Computed values

r²SCAN run on orthorhombic beryllium silicon nitride finished: effective isotropic shear modulus μ = 187 GPa, tensile modulus (isotropic) = 444 GPa, elastic tensor component C11 = 524 GPa, elastic tensor component C12 = 123 GPa, elastic tensor component C13 = 79.4 GPa, elastic tensor component C33 = 541 GPa
BLYP run on orthorhombic silver(I) sulfate in Fddd, no. 70 finished: lattice parameter a = 5.133 angstrom, lattice constant b = 12.219 angstrom, c lattice constant = 14.706 angstrom; vs expt.: a = 5.796, b = 10.224, c = 12.667 Å (diffraction, on the paper's own axes)
r²SCAN run on pseudobrookite-type magnesium dititanate finished: lattice parameter a = 3.728 angstrom, lattice constant b = 9.724 angstrom, c lattice constant = 10.015 angstrom; vs expt.: a = 3.739, b = 9.719, c = 10.016 Å (powder XRD, on the paper's own axes)
HSEsol run on delta-yttrium sesquisulfide finished: computed electronic band gap = 2.22 eV; vs expt.: band gap = 2.58 eV (monoclinic)
r2SCANh run on spinel CdCr2Se4 in Fd-3m, on the r2SCAN structure finished: computed electronic band gap = 1.35 eV; vs expt.: band gap = 1.32 eV (spinel)
DFT-LDA run on dolomite calcium magnesium carbonate finished: high-frequency dielectric constant = 2.87
GGA-PBE run on scheelite-type gadolinium lithium fluoride finished: effective isotropic shear modulus μ = 30.4 GPa, tensile modulus (isotropic) = 80.3 GPa, Poisson coefficient ν in the isotropic approximation = 0.320, elastic tensor component C11 = 108 GPa, elastic tensor component C12 = 48.8 GPa, elastic tensor component C13 = 55.8 GPa
MS2 run on Na3Li(SO4)2·6H2O in R3c finished: elastic tensor component C33 = 55.1 GPa, elastic tensor component C44 = 13.1 GPa, elastic tensor component C66 = 17.6 GPa
optB86b-vdW run on NGO in Pnma, no. 62 finished: formation energy = -2.83 eV per atom
HSE run on CaTe2O5 in P2_1/c, no. 14 finished: computed electronic band gap = 4.85 eV
r2SCAN+rVV10 run on cubic barium fluoride in Fm-3m, no. 225 finished: formation energy = -4.22 eV per atom; vs expt.: formation enthalpy = -1200 kJ/mol, or -4.146 eV/atom (298 K)
BEEF-vdW run on A15 Nb3Sn in Pm-3n finished: magnetic moment = 0.00 μB/atom
B3LYP run on NbS2Cl2 in C2/m, no. 12 (remark: it relaxed far from the starting structure) finished: mean atomic volume = 38.3 Å^3/atom; vs expt.: volume = 21.75 Å³/atom (diffraction)
AM05 run on TaMn2 Laves phase finished: formation energy = -0.28 eV per atom; vs expt.: formation enthalpy = -43 kJ/mol, or -0.15 eV per atom (give or take 0.026, by direct synthesis calorimetry)
GGA-PBE run on KIO4 in I41/a finished: computed lowest direct bandgap = 2.42 eV
rVV10 run on FeSO4 in Pnma finished: computed lowest direct bandgap = 0.36 eV